Formula	Space group	Case	Method	Remark	Result	experimental value
CoFe	Pm-3m, #221	-	GGA-PBEsol	-	average volume per atom 10.9 A^3/atom	volume = 11.66 Å³/atom (diffraction)
ordered PbS0.5Se0.5	Imma, #74	-	GGA-PBE	-	calculated density 7.636 g/cm^3; ⟨d_NN⟩ 3.037 Å; unit-cell edge length a 8.646 Å; lattice parameter b 12.23 Å; lattice constant c 8.647 Å	-
SnWS4	P-6m2, #187	-	rev-vdW-DF2	-	average volume per atom 20.2 A^3/atom	-
AgInAsCl	I212121, #24	+1% equibiaxial strain in (001)	r2SCAN+D3(BJ)	-	computed bandgap energy 0.49 eV	-
CrNi3Tl2Se4	P-4m2, #115	-	rev-vdW-DF2	-	average volume per atom 20.5 A^3/atom	-
wurtzite AlN	P63mc	-3% biaxial strain in the (11-20) plane	rSCAN	-	average volume per atom 9.9 A^3/atom	unstrained AlN (P63mc): volume = 10.43 Å³/atom (diffraction)
Pb3HfZr2O9	Cmmm	-	MACE-MPA-0 (machine-learned potential)	without LO-TO splitting	highest phonon wavenumber at q = 0 (without LO–TO splitting) 777 cm⁻¹	-
WVSe4	P-6m2, #187	-	HSE	-	largest atomic spin magnetic moment 1.282 μ_B	-